Computed values

rev-vdW-DF2 run on 2H-MoTe2 (P63/mmc), +0.75% uniaxial strain along [1-100] finished: volume = 26 Å³ per atom [lab value: unstrained MoTe2 (P63/mmc): volume = 24.96 Å³/atom (diffraction)]
BEEF-vdW run on intermetallic Cs2K2Cu3Ag (Pmm2, No. 25) finished: formation energy = 0.2 eV per atom
optB88-vdW run on BaTiN2 (I-42d) finished: formation energy = -1.5 eV per atom
MACE-MPA-0 (machine-learned potential) run on LiLa2TaS4O2 (P1) finished: shear modulus (Hill average) = 22.71 GPa, Young's modulus (Hill average) = 59.20 GPa, Poisson's ratio (Hill average) = 0.303, longitudinal speed of sound in a polycrystal = 3.986 km/s, transverse speed of sound in a polycrystal = 2.119 km/s, elastic Debye temperature = 257.4 K